Calculated properties

DFT (r2SCAN) predicts that Li6UO6 in R-3m, No. 166 has a calculated minimum direct band gap of 2.39 eV.

hybrid DFT (HSE06) predicts that CuPt-ordered InAs0.5P0.5 has a calculated minimum direct band gap of 0.83 eV.

hybrid DFT (HSE06) predicts that Bi2InTe3Cl3 in R3, No. 146 has a calculated minimum direct band gap of 2.45 eV and a calculated band-gap energy (incl. SOC) of 1.48 eV.

hybrid DFT (HSE06) predicts that Na2CaSnS4 in I-42m has a calculated minimum direct band gap of 3.55 eV.

DFT (r2SCAN) gives LiCo2FeS4 in I-4, No. 82 a calculated minimum direct band gap of 1.05 eV.

hybrid DFT (HSE06) gives NaCuSnSe2 in P63mc, No. 186 a calculated minimum direct band gap of 1.15 eV, a density ρ of 5.11 g/cc and an energy above the convex hull of competing phases of 25 meV/atom.

hybrid DFT (HSE06) gives Na9Sm6NbO16 in P2/m (remark: 4f levels left out) a calculated minimum direct band gap of 5.33 eV.

hybrid DFT (HSE06) gives LiTl2Br6 in P-1, No. 2 a calculated minimum direct band gap of 1.82 eV.

hybrid DFT (HSE06) gives KSiBS4 in I222, No. 23 a calculated minimum direct band gap of 4.18 eV.

hybrid DFT (HSE06) gives Sr2RhNbO6 in P21/c a calculated minimum direct band gap of 2.86 eV.

hybrid DFT (HSE06) gives ZnCN2 in R-3m, No. 166 a calculated minimum direct band gap of 4.72 eV, a density ρ of 4.07 g/cc and an energy above the convex hull of competing phases of 83 meV/atom.

DFT (r2SCAN) predicts that SrAs2O6 in P63/mcm, No. 193 has a calculated minimum direct band gap of 4.62 eV.

hybrid DFT (HSE06) predicts that TlSn2Cl5 in I4/mcm, No. 140 has a calculated minimum direct band gap of 3.83 eV.

r2SCAN+rVV10 predicts that LiHCl2 in P-421m, No. 113 has a calculated minimum direct band gap of 6.85 eV.

hybrid DFT (HSE06) gives AgScTe2 in P3m1, No. 156 a calculated minimum direct band gap of 1.87 eV and a density ρ of 5.77 g/cc.

DFT (r2SCAN) predicts that LiGaF4 in C2221, No. 20 has a calculated minimum direct band gap of 6.54 eV.

hybrid DFT (HSE06) gives CsBa4Au3Sb2 in R3m, No. 160 a calculated minimum direct band gap of 0.64 eV.

hybrid DFT (HSE06) predicts that RuAsPo in P21/c has a calculated minimum direct band gap of 1.31 eV.

DFT (r2SCAN) gives Na2ZrGe2O7 in P-1 a calculated minimum direct band gap of 4.55 eV.

hybrid DFT (HSE06) predicts that Sr2CoO3Cl in I4mm, No. 107 has a calculated minimum direct band gap of 3.44 eV and a density ρ of 4.42 g/cc.

hybrid DFT (HSE06) predicts that Y3Bi5Se12 in Pm, No. 6 has a calculated minimum direct band gap of 1.71 eV.

hybrid DFT (HSE06) gives ordered ZrSe0.5S1.5 in P-3m1, No. 164 a calculated minimum direct band gap of 1.56 eV.

r2SCAN+U+rVV10 predicts that TiMoBr2Cl4 in C2, No. 5 has a calculated minimum direct band gap of 1.82 eV.

DFT-PBE predicts that β-LiGaO2 has a calculated minimum direct band gap of 3.21 eV. Measurements on it find a band gap of 5.2 eV.

hybrid DFT (HSE06) predicts that PtF3 in R-3, No. 148 has a calculated minimum direct band gap of 2.79 eV.

HSEsol gives NaSnAs in P63mc, No. 186 a calculated minimum direct band gap of 1.10 eV, a density ρ of 4.49 g/cc and an energy above the convex hull of competing phases of -26 meV/atom. Experiment gives it a smallest direct gap of 0.76 eV (powder, diffuse reflectance).

hybrid DFT (HSE06) gives α-GaGeTe a calculated minimum direct band gap of 0.54 eV.

hybrid DFT (HSE06) gives AgNiCl3 in R-3 a calculated minimum direct band gap of 3.84 eV.

DFT (r2SCAN) predicts that MnFe2Se4 in P222 has a calculated minimum direct band gap of 0.97 eV.

DFT (r2SCAN) predicts that BaMn(CO3)2 in R-3m has a calculated minimum direct band gap of 3.10 eV.

hybrid DFT (HSE06) gives CsCdI3 in C2/m a calculated minimum direct band gap of 4.07 eV, a density ρ of 3.52 g/cc and an energy above the convex hull of competing phases of 20 meV/atom.

hybrid DFT (HSE06) gives HfZr2Se4S2 in P-3m1 a calculated minimum direct band gap of 1.80 eV.